Calculated properties

r²SCAN run on Ni8GeSi7 (Cm), Ag substituting for Ni (site 4 of 6), 6.25% Ag finished: unit cell dimension a = 11.28 Å, lattice parameter b = 6.758 Å, c-axis length = 5.191 Å, mean dopant–neighbour distance over the 10 closest atoms = 2.590 Å, relative change in volume per atom = 2.464 %
GGA-PBEsol run on MoSiC2 (P3m1, no. 156), point defect Ga_Si (site 2 of 2), 1 in 8 finished: unit cell dimension a = 3.123 Å, c-axis length = 10.92 Å, mean dopant–neighbour distance over the 4 closest atoms = 2.020 Å, relative change in volume per atom = 1.148 %
GGA-PBEsol run on Mo3TlTe3 (P6_3/m, no. 176), point defect Zn_Tl, 1 in 4 finished: unit cell dimension a = 9.328 Å, c-axis length = 4.571 Å, mean dopant–neighbour distance over the 9 closest atoms = 3.473 Å, relative change in volume per atom = -1.292 %
GGA-PBEsol run on CuAu-type NiPt finished: unit cell dimension a = 2.682 Å, c-axis length = 3.567 Å, calculated density = 16.43 g/cm^3, nearest-neighbor distance averaged over all atoms = 2.603 Å, shortest interatomic distance = 2.603 Å
GGA-PBEsol run on ScBiAl2O6 (R3, no. 146) finished: unit cell dimension a = 5.224 Å, c-axis length = 13.17 Å, calculated density = 6.462 g/cm^3, nearest-neighbor distance averaged over all atoms = 1.955 Å, Al–neighbour distance averaged over the 6 closest atoms = 1.923 Å
GGA-PBE run on WC-type VN, point defect C_N, 5.56% C finished: unit cell dimension a = 2.744 Å, c-axis length = 2.646 Å, mean dopant–neighbour distance over the 6 closest atoms = 2.067 Å, relative change in volume per atom = 0.371 %
r²SCAN run on PtPdGeSi (Pm, no. 6), point defect Ga_Ge (site 2 of 2), 25% Ga finished: unit cell dimension a = 5.654 Å, lattice parameter b = 3.573 Å, c-axis length = 6.158 Å, mean dopant–neighbour distance over the 8 closest atoms = 2.674 Å, relative change in volume per atom = -0.659 %
GGA-PBEsol run on GeSe, sheet finished: unit cell dimension a = 3.941 Å, lattice parameter b = 4.081 Å, vertical distance between the top and bottom atoms = 2.629 Å
GGA-PBEsol run on Ta2NbWAl12 (Pmmm, no. 47), point defect Zn_Al (site 1 of 6), 1 in 24 finished: unit cell dimension a = 3.818 Å, lattice parameter b = 7.616 Å, c-axis length = 8.450 Å, mean dopant–neighbour distance over the 12 closest atoms = 2.792 Å, relative change in volume per atom = -0.328 %
DFT-LDA run on Sr2HfTiO6 (I4/m) finished: unit cell dimension a = 5.547 Å, c-axis length = 7.986 Å, calculated density = 6.725 g/cm^3, nearest-neighbor distance averaged over all atoms = 2.078 Å, Sr–neighbour distance averaged over the 12 closest atoms = 2.798 Å
r²SCAN run on Li2NaHg (Fm-3m) finished: unit cell dimension a = 6.832 Å, calculated density = 4.947 g/cm^3, nearest-neighbor distance averaged over all atoms = 2.958 Å, Hg–neighbour distance averaged over the 8 closest atoms = 2.958 Å
GGA-PBEsol run on MgZn5O6 (P3m1, no. 156), point defect Cl_O (site 2 of 6), 1 in 18 finished: unit cell dimension a = 3.282 Å, c-axis length = 15.84 Å, mean dopant–neighbour distance over the 4 closest atoms = 2.419 Å, relative change in volume per atom = 3.833 %
GGA-PBEsol run on Ge3SiO8 (C2/m), Bi substituting for Ge (site 1 of 2), 1 in 9 finished: unit cell dimension a = 8.869 Å, lattice parameter b = 5.799 Å, c-axis length = 4.448 Å, mean dopant–neighbour distance over the 6 closest atoms = 2.133 Å, relative change in volume per atom = 4.902 %
r²SCAN run on PtAs2 (Pa-3) finished: unit cell dimension a = 6.009 Å, calculated density = 10.56 g/cm^3, nearest-neighbor distance averaged over all atoms = 2.447 Å, Pt–neighbour distance averaged over the 6 closest atoms = 2.509 Å; vs experimental value: a = 5.967 Å (pyrite type, X-ray diffraction), density 10.6 g/cm³ (sperrylite)
GGA-PBEsol run on NbWCSi (Pmm2) finished: unit cell dimension a = 2.843 Å, lattice parameter b = 2.863 Å, c-axis length = 6.571 Å
r²SCAN run on In5AlAs6 (P1, no. 1) finished: unit cell dimension a = 4.263 Å, lattice parameter b = 8.531 Å, c-axis length = 9.543 Å
GGA-PBEsol run on GeSi2N4 (Pm, no. 6) finished: unit cell dimension a = 7.740 Å, lattice parameter b = 2.966 Å, c-axis length = 7.768 Å
GGA-PBEsol run on ordered Ge1.5Si1.5N4 (C2, no. 5), point defect C_N (site 2 of 4), 1 in 16 finished: unit cell dimension a = 9.453 Å, lattice parameter b = 6.663 Å, c-axis length = 6.605 Å, mean dopant–neighbour distance over the 3 closest atoms = 1.863 Å, relative change in volume per atom = 1.151 %
PBE+D3(BJ) run on VHfTaSe6 (R3, no. 146) finished: unit cell dimension a = 6.101 Å, c-axis length = 18.07 Å, calculated density = 7.560 g/cm^3, nearest-neighbor distance averaged over all atoms = 2.561 Å, mean interlayer distance = 6.024 Å
GGA-PBEsol run on HoBi (Fm-3m, no. 225) finished: unit cell dimension a = 6.280 Å, calculated density = 10.03 g/cm^3, nearest-neighbor distance averaged over all atoms = 3.140 Å, shortest interatomic distance = 3.140 Å; vs experimental value: a = 6.225 Å (powder X-ray diffraction at room temperature)
GGA-PBEsol run on TiNbRuMo (F-43m) finished: unit cell dimension a = 6.241 Å
GGA-PBEsol run on ordered MgTe0.25Se0.75 (P-43m, no. 215), point defect Cl_Se, 1 in 12 finished: unit cell dimension a = 6.069 Å, mean dopant–neighbour distance over the 4 closest atoms = 2.676 Å, relative change in volume per atom = 0.353 %
GGA-PBE run on rhombohedral Bi (R-3m) finished: unit cell dimension a = 4.581 Å, c-axis length = 12.11 Å, calculated density = 9.458 g/cm^3, nearest-neighbor distance averaged over all atoms = 3.106 Å, shortest interatomic distance = 3.106 Å; vs experimental value: a = 4.546, c = 11.862 Å (rhombohedral, 298 K, hexagonal axes), density 9.747 g/cm³ (at STP)
GGA-PBEsol run on La2FeAlO6 (R-3, no. 148) finished: unit cell dimension a = 5.363 Å, c-axis length = 13.00 Å